First-principles data

Q: What does PBE+D3(BJ) give for In3Ga3S2Se4 (Cm) (-1.5% biaxial strain in the (001) plane)?
A: The cell length a is 16.07 Å, the unit-cell parameter b is 3.781 Å, the length of lattice vector c is 11.93 Å, the density is 5.138 g/cm³, the mean NN distance is 2.500 Å and the minimum distance from Se to its nearest neighbors is 2.487 Å.

Q: What does r²SCAN give for Cu2CoSiS4 (I-42m) (+0.8% biaxial strain in the (001) plane)?
A: The cell volume per atom is 18 Å^3/atom.
Experimentally, unstrained Cu2CoSiS4 (I-42m) has a volume of 17.87 Å³/atom (diffraction).

Task: estimate the PET-OMat-S (machine-learned potential) result for Ir2Ni2SiGe3 (Pm).
Answer: cell volume per atom 14 Å^3/atom

Q: What does PBE+D4 give for zinc-blende CuCl (F-43m) (-1% uniaxial strain along [001])?
A: The elastic strain energy is 0.089 meV/atom and the longitudinal stress in uniaxial tension (+) or compression (−) is -0.119 GPa.

Q: What does PBE give for C15 TiCo2 (Fd-3m, No. 227) (+1.5% uniaxial strain parallel to [001])?
A: The cell volume per atom is 12 Å^3/atom.
As measured, unstrained TiCo2 (Fd-3m) has a volume of 12.55 Å³/atom (diffraction).

Q: What does PBEsol give for a free-standing 2D crystal of Sn2ZrPtS4Se4 (uniaxially strained in-plane by +3%, normal to a shortest lattice vector)?
A: The CBM depth below vacuum is 5.4 eV.

Task: estimate the PBE result for rock-salt SrO (Fm-3m, No. 225).
Answer: reciprocal of the direction-averaged inverse hole effective mass 0.845 m0, G_Hill 55.74 GPa, VRH-averaged elastic modulus E 137.3 GPa, second-order elastic constant C11 162.7 GPa and second-order elastic constant C12 46.64 GPa
Measurements on SrO (Fm-3m) find a shear modulus of 58.7 GPa (300 K, Hill average of single-crystal elastic constants), a Young's modulus of 143 GPa (cubic, 293 K, polycrystal average from single-crystal data), a C11 of 160.1 GPa (rock salt, single crystal) and a C12 of 43.5 GPa (rock salt, single crystal).

Q: What does HSE06@PBE give for the Ca-Mg-Bi compound CaMg2Bi2 (P-3m1, No. 164)?
A: The calculated electronic band gap is 1.2 eV.

Q: What does HSEsol give for a free-standing 2D crystal of TiSn2S3Se3?
A: The calculated electronic band gap is 0.8 eV.

Task: estimate the PBE result for NaCl-type SnAs.
Answer: density 6.601 g/cm³, mean NN distance 2.899 Å, cell length a 5.797 Å and avg. NN distance at the As site (6 neighbors) 2.899 Å
When it is measured, a = 5.69 Å (NaCl type (B1)).

Task: estimate the rev-vdW-DF2 result for Fe9PtPd2 (P4/mmm).
Answer: magnetization M 2.1 μB/atom

Task: estimate the PBEsol result for BaCaTiSnO6 (I-4, No. 82) (remark: doubtful).
Answer: reciprocal of the direction-averaged inverse hole effective mass 2.668 m0

Q: What does PBEsol give for B1 LiCl ((110) plane strained biaxially by +1%)?
A: The static dielectric constant ε0 is 12.
Measurements on unstrained LiCl (NaCl structure, Fm-3m) find a static permittivity of 11.12 (75 K).

Q: What does optB88-vdW give for Si4C3Ge (Amm2) (+1.6% uniaxial strain along [010])?
A: The average DOS within approximately ±0.2 eV of the Fermi level is 0.102 states/eV per atom.

Q: What does rev-vdW-DF2 give for GeBi2Sb2Te7 (P-3m1) (-3.6% biaxial strain in the (0001) plane)?
A: The cell volume per atom is 31 Å^3/atom.

Task: estimate the LDA result for 8H-ZnS ((0001) plane strained biaxially by -1.6%).
Answer: calculated minimum vertical band gap 2.268 eV
When unstrained ZnS (8H, P63mc) is measured, the band gap is 3.83 eV.